With DFT-r2SCAN, we obtain for Ba2 Ca1 Na3 P2 Sb1 in #38 an atomic volume of 28 Å^3/atom. With DFT-PBEsol, we obtain for Cl6 K3 Sc1 in #148 (+0.8% uniaxial deformation along [0001]) an atomic volume of 30 Å^3/atom. Calculations on Br1 Cl1 In1 O2 Sc1 in #25 with MACE-MPA-0+D3(BJ) (machine-learned potential) yield an atomic volume of 20 Å^3/atom. Calculations on Gd6TeO12 in R-3 with HISS yield an atomic volume of 14 Å^3/atom. When unstrained ZrSiO4 (I41/amd) is measured, the volume is 10.90 Å³/atom (diffraction). Calculations on ZrSiO4 in I41/amd (+1.5% biaxial strain in the (110) plane) with DFT-PBEsol yield an atomic volume of 11 Å^3/atom. With DFT-r2SCAN, we obtain for hafnium zirconate in #115 (under an applied pressure of 5 GPa) an atomic volume of 11 Å^3/atom. As measured, Ta1 V2 (Fd-3m) has a volume of 15.29 Å³/atom (diffraction). Calculations on Ta1 V2 in #63 with DFT-PBEsol yield an atomic volume of 15 Å^3/atom. Calculations on YSc3O8 in Cm with MACE-MPA-0 (machine-learned potential) yield an atomic volume of 12 Å^3/atom. When Cu2 Li1 Si1 (Fm-3m) at ambient pressure is measured, the volume is 12.04 Å³/atom (diffraction). Calculations on Cu2 Li1 Si1 in #225 (under an applied pressure of 10 GPa) with PET-OMAD-S (machine-learned potential) yield an atomic volume of 11 Å^3/atom. Calculations on Mg2 Y1 Zn4 in #139 with vdW-DF3-opt2 yield an atomic volume of 18 Å^3/atom. Calculations on TaIr2Cu in Immm with MACE-MPA-0 (machine-learned potential) yield an atomic volume of 15 Å^3/atom. With r2SCAN+SOC, we obtain for Ga1 P1 Zr2 in #166 an atomic volume of 19 Å^3/atom.